Q: What does DFT (PBEsol) give for Cd1 Cu2 O4 Sn1 (space group P3̄m1) (at 15 GPa)?
A: The lattice constant a is 3.196 Å, the lattice constant c is 11.51 Å, the density is 6.884 g/cm³, the mean distance to the nearest neighbour is 1.853 Å, the shortest distance from Cu to its first shell of neighbours is 1.720 Å and the longest distance from Cu to its first shell of neighbours is 1.820 Å.

Task: estimate the DFT (PBEsol) result for Co1 Nb1 Rh1 Ru1 (space group Pmmm) (+1.5% biaxial strain in the (001) plane).
Answer: calculated band gap 0.0 eV

Q: What does DFT (PBEsol) give for Al5 Cu1 Ni1 Pt2 (space group P3m1)?
A: The lattice constant a is 4.043 Å, the lattice constant c is 10.24 Å, the density is 7.413 g/cm³, the mean distance to the nearest neighbour is 2.459 Å, the shortest distance from Ni to its first shell of neighbours is 2.383 Å and the longest distance from Ni to its first shell of neighbours is 2.943 Å.

Task: estimate the DFT (PBEsol) result for Al1 Cu3 In2 O6 (space group C2/m).
Answer: formation energy -1.4 eV/atom

Q: What does PET-MAD-S 1.6 (machine-learned potential) give for Li2 Nb1 S6 Ta1 (space group R3)?
A: The lowest optical phonon at the zone centre (negative if imaginary) is 80.99 cm⁻¹.

Task: estimate the DFT (PBE) result for NiAs-type iron selenide (+1.5% biaxial strain in the (0001) plane).
Answer: volume 16 Å³/atom
In the lab, unstrained FeSe (P63/mmc) shows a volume of 17.02 Å³/atom (diffraction).

Q: What does DFT (r2SCAN) give for MgZn2Se3 (space group Imm2) (+1.5% uniaxial strain along [001])?
A: The hole mass (harmonic mean over directions) is 0.387 m_e, the energy relative to the unstrained cell is 0.666 meV/atom and the uniaxial stress, positive in tension is 0.672 GPa.

Task: estimate the DFT (PBEsol) result for Pb2CuWS6 (space group I4/m).
Answer: density of states within about 0.2 eV of the Fermi level 0.575 states/eV per atom

Task: estimate the DFT (PBEsol) result for ZrSiC2 (space group Cm).
Answer: volume 13 Å³/atom

Q: What does DFT (PBEsol) give for Br3 Ge2 I3 Rb2 (space group Cm)?
A: The mean distance from the Rb site to its 12 nearest neighbours is 4.039 Å.

Q: What does DFT (PBE) give for Mg1 O4 Zn3 (space group P3m1) (+1% biaxial strain in the (0001) plane)?
A: The energy relative to the unstrained cell is 1.623 meV/atom and the mean in-plane stress, positive in tension is 2.000 GPa.

Task: estimate the MACE-MPA-0 (machine-learned potential) result for C4 Mo1 Nb1 Ta2 (space group Cmm2).
Answer: formation energy -0.2 eV/atom

Task: estimate the DFT (PBE) result for nickel stannate (NiSnO₃) (space group R3̄).
Answer: hole mass (harmonic mean over directions) 5.368 m_e and largest spin moment on one atom 1.560 μB

Q: What does DFT (LDA) give for Pt3Si7 (space group Im-3m)?
A: The density is 8.354 g/cm³, the mean distance to the nearest neighbour is 2.460 Å, the lattice constant a is 8.535 Å and the mean distance from the Si site to its first shell of neighbours is 2.621 Å.

Q: What does DFT (PBE) give for Na4NBr (space group P-6m2) (on the lattice of Na4NCl)?
A: The lowest optical phonon at the zone centre (negative if imaginary) is -156.4 cm⁻¹.

Q: What does PBE+D3(BJ) give for Ga1 In1 S1 Se1 (space group P3m1) (at 2 GPa)?
A: The mean electron effective mass is 0.12 m_e.

Task: estimate the HSE06@PBE result for Cl12 In1 K4 Ta1 (space group R3̄m) (+3% biaxial strain in the (0001) plane).
Answer: calculated band gap 3.4 eV

Q: What does GW (G0W0 from PBE) give for rocksalt silver chloride (at 2 GPa)?
A: The calculated band gap is 2.2 eV.
In the lab, AgCl (Fm-3m) at ambient pressure shows a band gap of 3.3 eV (approximate).

Q: What does DFT (PBE) give for Ge3 Si13 (space group Cm) (+1.6% biaxial strain in the (001) plane)?
A: The volume is 22 Å³/atom.

Q: What does DFT (PBEsol) give for Hg3 Mg1 S6 Zn2 (space group P3m1)?
A: The calculated smallest direct gap is 0.247 eV.

Q: What does GW (G0W0 from PBE) give for magnesium germanium nitride (MgGeN₂) (space group P3m1) (+1.5% uniaxial strain along [0001])?
A: The calculated smallest direct gap is 1.312 eV.
Experiment gives MgGeN2 (Pna21) a band gap of 4.28 eV (film, optical transmittance).

Q: What does DFT (r2SCAN) give for Ge1 Hf1 O7 Y2 (space group Cm)?
A: The elastic Debye temperature is 374.3 K.

Q: What does DFT (PBE) give for Ag2 Br1 Cl1 (space group P4/mmm)?
A: The volume is 22 Å³/atom.

Task: estimate the GFN1-xTB (tight binding) result for WS2 (space group P63/mmc) (+2% uniaxial strain along [11-20], other dimensions held).
Answer: lowest optical phonon at the zone centre (negative if imaginary) 21.06 cm⁻¹

Task: estimate the vdW-DF2 result for ZnSiO3 (space group Imm2) (started as Imm2) (remark: doubtful: it includes the strain energy of another functional's geometry).
Answer: formation energy -2.1 eV/atom
Measurements on ZnSiO3 (phase not stated) find a formation enthalpy of -294.6 kcal/mol (298 K).

Q: What does DFT (LDA) give for PbSiAs2 (space group R3m)?
A: The volume is 28 Å³/atom.

Task: estimate the DFT (PBEsol) result for a sheet of BiNbS2Se2 (+3% biaxial strain in its plane).
Answer: energy relative to the unstrained cell 14.88 meV/atom and mean in-plane stress, positive in tension 1.847 N/m

Task: estimate the DFT (PBEsol) result for Pt2NiAg2Cu7 (space group Pmmm) (-1.2% biaxial strain in the (001) plane).
Answer: longest distance from Cu to its first shell of neighbours 2.759 Å and strain normal to the (001) plane 1.679 %

Q: What does PET-OMat-S (machine-learned potential) give for Co3 Ga1 S2 Sn1 (space group R3̄m)?
A: The volume is 15 Å³/atom.

Q: What does PW91 give for C2 Mo1 Si1 (space group P6₃mc) (+1% biaxial strain in the (0001) plane)?
A: The volume is 12 Å³/atom.

Q: What does DFT (LDA) give for Hf1 Si4 Ti1 Zr2 (space group Pmm2)?
A: The density of states within about 0.2 eV of the Fermi level is 0.407 states/eV per atom.

Q: What does PET-MAD-S 1.6 (machine-learned potential) give for Ag1 Cu2 Ni1 (space group P2₁/m) (-1% biaxial strain in the (010) plane)?
A: The volume is 13 Å³/atom.